Simulation summary

PBE predicts that HfZr2GeO8 (Amm2) has a theoretical energy gap of 2.43 eV. GFN1-xTB (tight binding) gives SnGe7C4 (Cm) a theoretical energy gap of 0.00 eV. LDA gives Zn2Hg2SeTe3 (Cm) a theoretical energy gap of 0.00 eV. HSE06@PBE predicts that SiSn (C2/m) has a theoretical energy gap of 0.83 eV. r2SCAN predicts that cubic K3Bi has a theoretical energy gap of 0.73 eV. AM05 predicts that NbWCo6 (P-6m2) (-2.4% (0001) biaxial strain) has a theoretical energy gap of 0.00 eV. HSE06@PBE gives KNaH4N2 (Pm) (at 3 GPa) a theoretical energy gap of 3.47 eV. r2SCAN+D3(BJ) predicts that InGaSe3 (R32) has a theoretical energy gap of 0.00 eV. LDA predicts that Zr2S3Te (P3m1) (on the lattice of Mo2S3Te) has a theoretical energy gap of 0.00 eV. HSE06 gives SnSiO4 (F-43m) a theoretical energy gap of 4.62 eV. PBE0@PBE predicts that MgZn3O4 (P3m1) has a theoretical energy gap of 3.68 eV. When MgZn3O4 (alloy, P63mc) is measured, the band gap is 3.83 eV (film, optical absorption). PBE0 gives CdHgSTe (Pmm2) a theoretical energy gap of 1.22 eV. optB88-vdW gives SnSi2Ge3 (P3m1) (uniaxial strain ε = +1% along [0001]) a theoretical energy gap of 0.00 eV. PW91 predicts that Zr7P4O8 (P-1) has a theoretical energy gap of 0.58 eV. HSE06 gives wurtzite AlAs (P63mc) (+1.5% uniaxial strain along [1-100]) a theoretical energy gap of 2.27 eV. Experimentally, unstrained AlAs (F-43m) has a band gap of 2.17 eV (300 K, indirect). GW (G₀W₀@PBE) gives CdI2-type HfS2 ((0001) in-plane biaxial strain of -3.6%, no out-of-plane cell relaxation) a theoretical energy gap of 1.33 eV. In experiments on unstrained HfS2 (1T octahedral layered, P-3m1), the band gap is 1.96 eV. PBE predicts that Cd4Se3Te (P3m1) (remark: doubtful: the gap is so narrow that the bands may be crossed or inverted) has a theoretical energy gap of 0.09 eV. LDA gives Na2La2Si3O10 (I4/mmm) a theoretical energy gap of 2.58 eV. PBEsol+D3 predicts that AuHgPbP2 (Cm) has a theoretical energy gap of 0.00 eV. HSE06@PBE predicts that cubic CsPbBr3 (Pm-3m) (+5.4% shear strain between [110] and [001]) has a theoretical energy gap of 1.86 eV. PBE predicts that NaSi (Fm-3m) has a theoretical energy gap of 0.00 eV. HSE06@PBE predicts that Ga2PAs (Pmn2_1) (+1% (001) biaxial strain) has a theoretical energy gap of 1.77 eV. Experimentally, unstrained Ga2PAs (alloy, F-43m) has a band gap of 2.0 eV (300 K). PBE0 predicts that GeSi2O6 (C222) (uniaxial strain ε = +0.5% along [001]) has a theoretical energy gap of 7.40 eV. HSE06@PBE gives BiSb3Se2Te4 (Cm) (+1.6% (001) biaxial strain) (remark: doubtful: the gap is so narrow that the bands may be crossed or inverted) a theoretical energy gap of 0.13 eV.